Computed values

| Compound | Space group | System | observed | Method | Result |
|---|---|---|---|---|---|
| MoSe2 | C2/m | - | MoSe2 (P63/mmc): formation enthalpy -234.2 kJ/mol, or -0.8091 eV/atom (powder, 298.15 K, fluorine-combustion calorimetry) | r2SCAN+rVV10 | ΔH_f -0.64 eV/atom |
| Pb4Cd2Te5Se | C2/m | -3% biaxial strain in the (001) plane, other dimensions held | - | HSE06 | calculated E_g 0.18 eV |
| Ar | Im-3m | at 2 GPa | Ar (solid, Fm-3m) at ambient pressure: band gap 14.3 eV (solid, not at room temperature) | TASK | calculated lowest direct band-gap energy E_dir 13.39 eV |
| Sc4Sb2PS | P4/mmm | - | - | PBEsol | bulk modulus K 85 GPa |